Computed values

* HfMoN2 [P-6m2]: PBEsol lattice constant a 2.928 Å, lattice constant c 5.766 Å
* Co3PtSi4 [R3], Ga substituting for Co, 1 in 12: PBEsol lattice constant a 6.395 Å, lattice constant c 7.942 Å, mean distance from the doped site to its 13 nearest neighbours 2.642 Å, change in volume per atom 2.504 %
* Ge<sub>3</sub>Si [P6<sub>3</sub>mc], Al dopant on a Ge site (next to 1 Ge and 3 Si), -1.6% equibiaxial strain parallel to (0001), Al doping level 16.7%: PBEsol lattice constant a 3.903 Å, lattice constant c 13.39 Å, mean distance from the doped site to its 4 nearest neighbours 2.466 Å, change in volume per atom 2.414 %
* ZrSe2 [P-3m1], In substituting for Zr, under +1% of biaxial strain in the (0001) plane, 11.1% In: PBE+D3(BJ) lattice constant a 3.776 Å, lattice constant c 5.968 Å, mean distance from the doped site to its 6 nearest neighbours 2.771 Å, change in volume per atom -0.737 %
* Mg6HgSn [P4/mmm]: PBE lattice constant a 4.435 Å, lattice constant c 9.002 Å
* H<sub>4</sub>AsF [P6<sub>3</sub>mc]: PBE lattice constant a 6.196 Å, lattice constant c 9.927 Å
* Mg2Zn3O5 [R3m], Cl substituting for O (site 2 of 5), 1 in 15: PBE lattice constant a 3.322 Å, lattice constant c 40.52 Å, mean distance from the doped site to its 4 nearest neighbours 2.461 Å, change in volume per atom 4.944 %
* MgZnSSe [P3m1], Cl dopant on a Se site, 1-in-9 replacement: PBEsol lattice constant a 4.030 Å, lattice constant c 6.489 Å, mean distance from the doped site to its 4 nearest neighbours 2.597 Å, change in volume per atom 1.214 %
* wurtzite cadmium selenide, Bi dopant on a Se site, 1-in-18 replacement: PBEsol lattice constant a 4.313 Å, lattice constant c 7.117 Å, mean distance from the doped site to its 4 nearest neighbours 2.812 Å, change in volume per atom 1.465 %
* TaNbN<sub>2</sub> [Amm2]: r²SCAN lattice constant a 2.947 Å, lattice constant b 5.767 Å, lattice constant c 10.21 Å, density 11.56 g/cm³, mean distance to the nearest neighbour 2.225 Å, mean distance from Nb to its 6 nearest neighbours 2.236 Å
* BiSbSeTe2 [R3m]: PBE+D3(BJ) lattice constant a 4.244 Å, lattice constant c 29.39 Å, density 7.227 g/cm³, mean distance to the nearest neighbour 3.017 Å, mean spacing of the layers 9.796 Å
* AlNbO<sub>4</sub> (aluminum niobate) [Pbcn], Sn dopant on an Al site, 1-in-8 replacement: r²SCAN lattice constant a 4.499 Å, lattice constant b 11.42 Å, lattice constant c 4.797 Å, mean distance from the doped site to its 6 nearest neighbours 2.037 Å, change in volume per atom 2.341 %
* Ca<sub>3</sub>PCl<sub>3</sub> [Pm-3m], Ge dopant on a P site, 1-in-4 replacement: PBE lattice constant a 5.743 Å, mean distance from the doped site to its 6 nearest neighbours 2.923 Å, change in volume per atom 1.564 %
* Co<sub>6</sub>Cu [R-3m]: PBEsol lattice constant a 2.455 Å, lattice constant c 42.37 Å, density 9.394 g/cm³, mean distance to the nearest neighbour 2.427 Å, shortest distance between two atoms 2.415 Å
* Al<sub>2</sub>SbAs [P-4m2]: PBE lattice constant a 4.229 Å, lattice constant c 5.989 Å, density 3.886 g/cm³, mean distance to the nearest neighbour 2.560 Å, mean distance from Al to its 4 nearest neighbours 2.592 Å
* BaPtGe [P2<sub>1</sub>3]: PBE lattice constant a 6.849 Å, density 8.374 g/cm³, mean distance to the nearest neighbour 2.727 Å, shortest distance between two atoms 2.465 Å; vs experiment: a = 6.747 Å (chiral cubic, single crystal, 300 K, x-ray diffraction)